First-principles data

Calculations on a Ca-on-Ni substitution in L12 Ni3Sn in Pm-3m (16.7% Ca-doped) with r²SCAN yield a density of states within about 0.4 eV of the Fermi energy of 0.741 states/eV per atom.

Calculations on a Mg-on-Al substitution in B20 AlPt in P213 (12.5% Mg-doped) with r2SCAN+SOC yield a density of states within about 0.4 eV of the Fermi energy of 0.301 states/eV per atom.

Calculations on L21 Co2FeSi with HSE yield a density of states within about 0.4 eV of the Fermi energy of 0.114 states/eV per atom and a largest on-site spin moment of 3.314 μ_B. Experiment gives it an ordered moment of 2.6 μB (L2_1 full Heusler, for Fe, 300 K, XMCD at L2).

Calculations on a Cd-on-Sn substitution (site 1 of 2) in AgCu4Ni8Sn3 in Pmmm (site fraction 1/6) with r2SCAN+rVV10 yield a density of states within about 0.4 eV of the Fermi energy of 0.473 states/eV per atom.

Calculations on a neutral Te-site vacancy (site 3 of 4) in Mo3Se4Te4V in P1 (24-atom supercell) with LDA yield a density of states within about 0.4 eV of the Fermi energy of 0.470 states/eV per atom, a net spin magnetization integrated over the cell of 0.000 μ_B and a largest on-site spin moment of 0.000 μ_B.

Calculations on a Se-on-P substitution in Fe2P4Sr in I4/mmm (site fraction 1/16) with SG4 yield a density of states within about 0.4 eV of the Fermi energy of 0.573 states/eV per atom.

Calculations on V2TiMoS8 in Pmm2 with LDA yield a density of states within about 0.4 eV of the Fermi energy of 0.547 states/eV per atom, a spin polarization ratio near the Fermi energy of 9.92 % and a largest on-site spin moment of 0.725 μ_B.

With GGA-PBEsol, we obtain for neutral H in an interstitial position in Ru3S2Sn2 in R-3m (28-atom supercell) a density of states within about 0.4 eV of the Fermi energy of 0.787 states/eV per atom.